{"formula": "Al₄P₃As", "sg": "No. 121", "case": "-1.2% strain applied along the [001] axis", "xc": "DD-r2SCANH", "calculated minimum direct band gap [eV]": 2.305}
{"formula": "MgGa₂Se₄", "sg": "No. 121", "case": "constrained to the MgAl₂Se₄ lattice", "xc": "HSE06", "calculated minimum direct band gap [eV]": 2.221, "experiment": "unstrained MgGa2Se4 (defect chalcopyrite-like, tetragonal, I-4): band gap = 2.96 eV (powder, 300 K, UV-Vis-NIR diffuse reflectance)"}
{"formula": "Sc₂S₃", "sg": "No. 12", "xc": "RS-DDH", "calculated minimum direct band gap [eV]": 2.550, "experiment": "Sc2S3 (Fddd): band gap = 2.53 eV (powder, diffuse reflection spectroscopy)"}
{"formula": "Ga₄AlBAs₆", "sg": "No. 156", "case": "constrained to the Ga₄AlBP₆ lattice", "xc": "HSE06", "calculated minimum direct band gap [eV]": 0.979}
{"formula": "AlGa₃N₄", "sg": "No. 121", "xc": "HSE12", "calculated minimum direct band gap [eV]": 4.040, "experiment": "AlGa3N4 (alloy, P63mc): band gap = 3.95 eV (film, 106 nm, 300 K, spectroscopic ellipsometry)"}
{"formula": "Cs3WO3F3", "sg": "R3", "xc": "HSE06", "calculated minimum direct band gap [eV]": 6.234}
{"formula": "HfSnO₄", "sg": "No. 65", "case": "(001)-plane biaxial strain: +1%, cell clamped out of plane", "xc": "PBEsol", "calculated minimum direct band gap [eV]": 2.148}
{"formula": "LiAgS", "sg": "No. 216", "case": "constrained to the LiAgSe lattice", "xc": "HSEsol", "calculated minimum direct band gap [eV]": 1.369}